First-principles data

When BiTaO4 in I41/a is calculated with MACE-MPA-0 (machine-learned potential), the volume is 13.6 Å³/atom. In the lab, BiTaO4 (Pnna) shows a volume of 13.72 Å³/atom (diffraction).
When TlBiOSe in C2/m, monoclinic is calculated with DFT (PBE), the volume is 24.4 Å³/atom.